Computed values

GGA-PBEsol gives ZrVW in Imma a density of electronic states g(E) within roughly 0.2 eV on either side of the Fermi level of 1.191 states/eV per atom. GGA-PBEsol gives Ni in Im-3m a density of electronic states g(E) within roughly 0.2 eV on either side of the Fermi level of 1.721 states/eV per atom, a Fermi velocity averaged over the Fermi surface of 2.642 10⁵ m/s, a spin polarization near the Fermi level of -55.93 %, a largest local magnetic moment (spin contribution) of 0.538 μ_B and a ΔE vs. FCC of 104.2 meV per atom. Measurements on Ni (Fm-3m) find an ordered moment of 0.62 μB (for Ni, neutron scattering). GGA-PBE predicts that ScTaC2 in P63/mmc (-1% biaxial strain in the (11-20) plane) has a density of electronic states g(E) within roughly 0.2 eV on either side of the Fermi level of 0.149 states/eV per atom, a strain energy of 3.557 meV per atom and an average in-plane normal stress (+ tensile, − compressive) of -4.811 GPa. optB88-vdW gives Ti3MoSi4 in Pmmm a density of electronic states g(E) within roughly 0.2 eV on either side of the Fermi level of 0.605 states/eV per atom. r²SCAN gives antiperovskite PdMn3N in Pm-3m (remark: not the ground state) a density of electronic states g(E) within roughly 0.2 eV on either side of the Fermi level of 0.629 states/eV per atom, a spin polarization near the Fermi level of -67.05 % and a largest local magnetic moment (spin contribution) of 3.706 μ_B. GGA-PBE predicts that Cu2OSe in P-6m2 has a density of electronic states g(E) within roughly 0.2 eV on either side of the Fermi level of 0.686 states/eV per atom and a Fermi velocity averaged over the Fermi surface of 2.654 10⁵ m/s. r²SCAN predicts that ordered W0.25Mo0.75C in Pmm2 (ε_biax = +0.8% in the (001) plane) has a density of electronic states g(E) within roughly 0.2 eV on either side of the Fermi level of 0.187 states/eV per atom, a strain energy of 3.284 meV per atom and an average in-plane normal stress (+ tensile, − compressive) of 6.377 GPa. rev-vdW-DF2 predicts that MnP-type nickel monosilicide (+2% equibiaxial strain in (001), other strain components zero) has a density of electronic states g(E) within roughly 0.2 eV on either side of the Fermi level of 0.265 states/eV per atom.